PET-OMat-S (machine-learned potential) gives GaAl₂B₂N₅ (No. 160) a G_Hill of 112.0 GPa, a Hill-averaged Young's modulus of 287.4 GPa, a C11 of 339.7 GPa, a C12 of 185.6 GPa, a C13 of 93.48 GPa and a C33 of 584.1 GPa.
DFT (PBEsol) gives MgHgS₂ (No. 156) (remark: doubtful) a static dielectric constant κ of 12.0.
PET-OMAD-S (machine-learned potential) gives ScAg2Zn (Fm-3m) a lowest optical phonon frequency at Γ (imaginary shown as negative) of 98.70 cm-1.
HSE06 hybrid DFT gives ScTi₂N₃ (No. 164) an average volume per atom of 9.9 Å³/atom.
DFT-LDA gives Mg₃Zn₂O₅ (No. 166) a me* of 0.30 m₀.
r2SCAN meta-GGA predicts that CaPdAu (No. 74) has a DOS within ~0.2 eV of EF of 0.299 states/eV per atom, an unscreened plasma energy averaged over polarisation directions of 4.301 eV and an orientation-averaged ρλ product of 19.95 10⁻¹⁶ Ω m².
HSE06 hybrid DFT predicts that In₃PAsSb (No. 20) has an average volume per atom of 29.5 Å³/atom.
DFT (PBEsol) gives Sc₂O (No. 164) an E_f of -2.04 eV atom⁻¹.
DFT (PBEsol) predicts that AgAuCdGeTe4 (I-4) has an average volume per atom of 31.1 Å³/atom.
PET-OMat-S+D3(BJ) (machine-learned potential) gives Cd₃Ga₃Te₂SeI₃ (No. 157) an average volume per atom of 31.9 Å³/atom.
PBE0 predicts that Sc₂InAlN₄ (No. 6) has an average volume per atom of 13.4 Å³/atom.
evGW@r²SCAN gives InAl₃P₃Sb (No. 156) (lattice fixed to that of InGa₃P₃Sb) a calculated minimum direct band gap of 1.520 eV.
DFT (PBEsol) gives CsRbHOCl (No. 1) (-0.75% biaxial strain parallel to (001)) a ΔE vs. the undeformed cell of 0.318 meV/atom and an average in-plane normal stress (+ tensile, − compressive) of -0.263 GPa.
OFR2 predicts that KSrHf2O6 (P4/mmm) (on the lattice of KSrNb2O6) has a DOS within ~0.2 eV of EF of 0.555 states/eV per atom.
DD-RSH-CAM+SOC gives Cs₂KZrOH₅ (No. 107) a calculated energy gap of 4.72 eV.
r2SCAN meta-GGA predicts that CaIn₂O₄ (No. 11) has a mh* (harmonic average over directions) of 1.850 m₀ and a maximum zone-centre vibrational frequency of the computational cell of 582.1 cm-1.
DFT (PBEsol) predicts that K₂ThSnS₄ (No. 10) has a me* of 0.87 m₀.
DFT (PBEsol) predicts that CsCl-type CoSi (No. 221) (-1.5% biaxial strain parallel to (001)) has a lowest optical phonon frequency at Γ (imaginary shown as negative) of 267.7 cm-1.
r2SCAN meta-GGA gives Na₂TiF₆ (No. 189) an E_f of -3.29 eV atom⁻¹.
r2SCAN meta-GGA gives InGa₃Sb₄ (No. 121) (remark: doubtful: the gap is so narrow that the bands may be inverted) a me* of 0.01 m₀.
rMS-RPBEl predicts that MgRhCu₂ (No. 123) has a calculated energy gap of 0.00 eV.
SevenNet-0 (machine-learned potential) gives SrPdZn₄ (No. 216) an E_f of -0.27 eV atom⁻¹.
DFT (PBEsol) gives PbSi₇C₈ (No. 115) an average volume per atom of 11.1 Å³/atom.
r2SCAN meta-GGA gives 3R-CuAlO₂ (+0.5% biaxial strain parallel to (10-10)) an average volume per atom of 10.0 Å³/atom. Experiment gives unstrained CuAlO2 (R-3m) a volume of 10.04 Å³/atom (diffraction).